Calculated properties

GW (G0W0 from PBE) run on high cristobalite (SiO2) finished: calculated lowest direct band-gap energy E_dir = 8.487 eV; vs experiment: SiO2 (P42/mnm): optical gap = 8.75 eV (single crystal, 290 K, optical absorption threshold)
HSE06 run on HfSi5N8 in Pm, on the lattice of GeSi5N8 finished: calculated lowest direct band-gap energy E_dir = 4.540 eV